1. LiAgSc₂Se₃Te [P1]: vdW-DF-cx (remark: doubtful) hole effective mass m_h* harmonically averaged over directions 1.969 m_e
2. Cs2NaIrO6 [Fm-3m]: DFT-HSE06 V/N 16.6 Å3/atom
3. Sc₂NiAg [P4/mmm]: DFT-PBEsol electronic density of states near the Fermi level (within about 0.2 eV) 0.774 states/eV per atom, avg. Fermi velocity v_F 4.401 10⁵ m/s, Voigt–Reuss–Hill shear modulus 37.17 GPa, Hill Young's modulus E_H 99.42 GPa, elastic stiffness constant C11 155.1 GPa, elastic stiffness constant C12 67.52 GPa
4. HgBe3S3Te [R3m]: SevenNet-l3i5 (machine-learned potential) heat of formation -0.71 eV/atom
5. HfPtCuSi₂ [I4̄m2]: DFT-r2SCAN (remark: without LO-TO splitting) highest-frequency Γ mode without LO–TO splitting 555 cm-1
6. In₂Ga₂P₂SbAs [P2]: DFT-r2SCAN heat of formation -0.32 eV/atom
7. Nb2CSi [Pmn21]: DFT-PBEsol ρ_calc 6.737 g/cm3, average nearest-neighbor distance ⟨d_NN⟩ 2.262 Å, lattice constant a 3.044 Å, b-axis lattice constant 6.847 Å, lattice parameter c 5.344 Å, mean radius of the first coordination shell around the niobium site 2.352 Å
8. Ni₈Ga [I4/mmm]: DFT-PBEsol elastic stiffness constant C13 181.8 GPa, elastic stiffness constant C33 298.5 GPa, elastic stiffness constant C44 134.3 GPa, largest on-site spin moment 0.437 Bohr magnetons, Poisson's ratio (Hill) 0.311, longitudinal wave velocity of the polycrystalline aggregate 6.091 km s⁻¹
9. wurtzite zinc monoselenide: DD-RSH-CAM theoretical energy gap 2.90 eV [experiment: band gap = 2.8 eV (wurtzite, 0 K, direct)]
10. Pb₅STe₄ [R3m]: PBEsol+U theoretical smallest direct gap 1.008 eV
11. Ga4PAsSb2 [Amm2]: PET-OMAD-S (machine-learned potential) heat of formation -0.20 eV/atom
12. VNb₂CN₂ [I4/mmm]: MACE-MPA-0 (machine-learned potential) heat of formation -0.85 eV/atom
13. BaPtF [R3̄m]: BLYP CBM effective mass 0.34 m_e
14. Ta₄AgPd₅ [Cmmm]: DFT-PBEsol heat of formation -0.21 eV/atom
15. HfTaSi [Ima2], on the lattice of HfZrSi: DFT-PBEsol lowest zone-center optical phonon frequency (negative if imaginary) 90.84 cm-1
16. La₄O₄TeS [Cmmm], +1.6% biaxial strain in the (100) plane: r²SCAN+D4 lowest zone-center optical phonon frequency (negative if imaginary) 47.74 cm-1, ε_∞ (isotropic average) 5.628, directionally averaged long-wavelength refractive index 2.372
17. BaPd₂P₄ [I4/mmm]: DFT-r2SCAN V/N 20.0 Å3/atom
18. ZnN₆ [C2], +1% uniaxial strain along [100]: DD-RSH-CAM theoretical smallest direct gap 7.018 eV
19. Ag₂GeTe₃ [Cmc2₁]: PET-OMat-S (machine-learned potential) K_0 39 GPa
20. CsCu₂Cl₂I [P2₁/m]: r²SCAN+SOC V/N 29.0 Å3/atom
21. GaAl4As4Sb [I-4m2]: DFT-PBEsol hole effective mass m_h* harmonically averaged over directions 0.191 m_e, Voigt–Reuss–Hill shear modulus 37.22 GPa, Hill Young's modulus E_H 94.23 GPa, elastic stiffness constant C11 124.5 GPa, elastic stiffness constant C12 27.04 GPa
22. B₄P₃Sb [Amm2], -0.75% uniaxial strain along [100]: DFT-r2SCAN maximum distance from B to its first-shell neighbors 2.188 Å, ⟨ε_⊥⟩ 0.089 %
23. CsNaLiTaS4 [I-4]: DFT-r2SCAN (remark: doubtful) hole effective mass m_h* harmonically averaged over directions 1.593 m_e
24. In₃Al₂Sb₃As₂ [R3m]: r²SCAN+D3(BJ) V/N 29.7 Å3/atom
25. VGeAs [I4mm]: r²SCAN+SOC (remark: doubtful: it includes the strain energy of another functional's geometry) heat of formation -0.15 eV/atom
26. Fe₅Ir [C2/m]: optB86b-vdW magnetic moment 2.21 Bohr magnetons per atom
27. Sc₂GaCu₃O₆ [C2/m]: DFT-r2SCAN (remark: doubtful) hole effective mass m_h* harmonically averaged over directions 2.693 m_e
28. SnGe3C2 [P3m1], -0.8% biaxial strain in the (0001) plane: PET-OMAD-S (machine-learned potential) (remark: without LO-TO splitting) highest-frequency Γ mode without LO–TO splitting 661 cm-1
29. Zn₄S₃Te [P3m1]: DFT-PBEsol V/N 21.2 Å3/atom
30. LiHfPdAl [F4̄3m]: WC CBM effective mass 0.99 m_e
31. alpha-tellurium(IV) oxide [P4₁2₁2], -2% biaxial strain in the (110) plane: HISS theoretical smallest direct gap 4.779 eV [experiment: unstrained TeO2 (alpha-TeO2 (paratellurite), P41212): smallest direct gap = 3.79 eV (powder, diffuse reflectance spectroscopy)]
32. PbAgBi [P6₃mc]: PET-OMAD-S (machine-learned potential) Voigt–Reuss–Hill shear modulus 10.38 GPa, Hill Young's modulus E_H 29.02 GPa, elastic stiffness constant C11 63.94 GPa, elastic stiffness constant C12 51.09 GPa, elastic stiffness constant C13 40.20 GPa, elastic stiffness constant C33 47.77 GPa